Calculated properties

1. CaNiO₃ in P6₃mc: DFT (r2SCAN) computed minimum direct band gap 1.915 eV
2. Sc₂Al₃InN₆ in P1, in the unit cell of Ga₂Al₃InN₆: hybrid DFT (HSE06) computed minimum direct band gap 4.173 eV, median optical transition energy 7.742 eV
3. half-Heusler TiPtGe in F-43m, +1.5% uniaxial strain along [110], other dimensions held: hybrid DFT (HSE06) computed minimum direct band gap 2.481 eV, directional harmonic mean hole mass ⟨1/m_h*⟩⁻¹ 0.599 m0, E_strain 3.405 meV per atom, applied uniaxial stress (σ > 0 for tension) 4.141 GPa
4. 3R-molybdenum(IV) sulfide in R3m, shear strain of +2.25% between the [112̄0] and [0001] directions: HSE06+D3 computed minimum direct band gap 2.280 eV, directional harmonic mean hole mass ⟨1/m_h*⟩⁻¹ 0.714 m0, E_strain 0.005 meV per atom, shear stress component 0.293 GPa; vs observed: unstrained MoS2 (2H, P63/mmc): hole mass 0.8 m_e (in the basal plane, 20 K, ARPES)
5. MgZnHg₂Te₄ in I4̄2m, (001) biaxial strain, ε = +2%: DFT-PBEsol computed minimum direct band gap 0.350 eV
6. scheelite hafnium germanate, shear strain of +2.25% between the [110] and [001] directions: hybrid DFT (HSE06) computed minimum direct band gap 6.397 eV, E_strain 0.982 meV per atom, shear stress component 1.968 GPa
7. CdSnCl₆ in R3̄, in the unit cell of CdRhCl₆: hybrid DFT (HSE06) computed minimum direct band gap 3.537 eV, median optical transition energy 9.807 eV
8. CCl₃F₃Si in C2/m: r²SCAN+rVV10+SOC computed minimum direct band gap 6.772 eV
9. K₂Li₄SbAs in Pmm2: hybrid DFT (HSE06) computed minimum direct band gap 1.294 eV, median optical transition energy 4.321 eV
10. Ti3Pt4Bi4 in I-42m, -2% biaxial strain in the (100) plane: GW (G0W0@HSE06) computed minimum direct band gap 1.383 eV
11. CuAuBi₂Te₆ in Cm, uniaxially strained by +2.4% along [001]: hybrid DFT (HSE06) computed minimum direct band gap 0.590 eV, E_strain 2.886 meV per atom, applied uniaxial stress (σ > 0 for tension) 1.124 GPa
12. SnTi₂Se₆ in C2/m: HSE06+D3(BJ) computed minimum direct band gap 0.848 eV
13. BaZrPb₂O₆ in P4mm: AM05 computed minimum direct band gap 1.149 eV
14. magnesium sulphide (MgS) in Cmcm: r²SCAN+rVV10 computed minimum direct band gap 3.822 eV
15. Ba₄GeBr₁₀ in I4/m: DFT-PBEsol computed minimum direct band gap 3.032 eV
16. In₃Al₂As₃Sb₂ in Imm2: DFT (r2SCAN) computed minimum direct band gap 0.571 eV
17. B₇As₃Sb₄ in R3: hybrid DFT (HSE06) (remark: doubtful: the k-points may have missed a band edge, or a crossing of bands) computed minimum direct band gap 2.675 eV
18. C₃₈H₄₀Cl₆N₆O₂S₂ in P1̄, external pressure of 2 GPa: DD-r²SCANH computed minimum direct band gap 1.113 eV
19. Ga₄AlAs₂Sb₃ in Imm2, (100) biaxial strain, ε = +2%: hybrid DFT (HSE06) computed minimum direct band gap 0.544 eV, E_strain 8.404 meV per atom, average of the two in-plane principal stresses (tension taken as positive) 2.554 GPa
20. Rb2Zn2PAs in P3m1: HSE12s computed minimum direct band gap 0.605 eV
21. Li₂CaMgCl₆ in R3: hybrid DFT (HSE06) computed minimum direct band gap 7.059 eV, directional harmonic mean hole mass ⟨1/m_h*⟩⁻¹ 1.237 m0
22. zirconium(IV) sulfide (ZrS₂) in P6₃mc, (0001) biaxial strain, ε = -1%: r²SCAN+rVV10 computed minimum direct band gap 1.917 eV
23. In2Al4AsPSb4 in Cm: hybrid DFT (HSE06) computed minimum direct band gap 0.344 eV
24. alpha-krypton difluoride, external pressure of 0.5 GPa: HSE06+D3 computed minimum direct band gap 5.515 eV